Formula; Symmetry; Theory; Remark; Result; experiment
triclinic Bi8PdSi7O28; #1; hybrid DFT (HSE06); -; calculated direct band gap 1.21 eV; -
tetragonal BaSiP2; #122; hybrid DFT (HSE06); -; "calculated direct band gap 1.42 eV; calculated SOC-corrected band gap 1.41 eV"; -
tetragonal AgCuInGaTe4; #82; hybrid DFT (HSE06); -; "calculated direct band gap 1.05 eV; calculated SOC-corrected band gap 0.81 eV"; -
cubic Bi3Ga5O12; #230; hybrid DFT (HSE06); -; calculated direct band gap 4.56 eV; -
Cu4ZrS4; I-42m; hybrid DFT (HSE06); -; "calculated direct band gap 2.92 eV; calculated SOC-corrected band gap 2.77 eV"; -
rhombohedral Bi2GeTe4; #166; hybrid DFT (HSE06); -; calculated direct band gap 1.09 eV; band gap = 0.2 eV (0 K)
CdSc2S4 thiospinel; -; DFT (r2SCAN); -; calculated direct band gap 1.36 eV; band gap = 2.3 eV (spinel)
SrAl2O4; P21; hybrid DFT (HSE06); -; "calculated direct band gap 6.09 eV; calculated SOC-corrected band gap 6.02 eV"; optical gap = 6.5 eV (onset of fundamental absorption in VUV spectra), band gap = 6.5 eV
triclinic TbWO4Br; #2; hybrid DFT (HSE06); 4f levels left out; "calculated direct band gap 3.96 eV; calculated SOC-corrected band gap 3.61 eV"; -
cubic Th3Ni3Sb4; #220; HSE06+D3; -; "calculated direct band gap 1.25 eV; theoretical density 10.81 g cm⁻³; E_hull (compound itself excluded from the hull) -223 meV/atom"; -
monoclinic yttria; #12; hybrid DFT (HSE06); -; calculated direct band gap 5.82 eV; Y2O3 (Ia-3): band gap = 5.6 eV (approximate value)
orthorhombic ZnAlON; #31; hybrid DFT (HSE06); -; calculated direct band gap 3.64 eV; -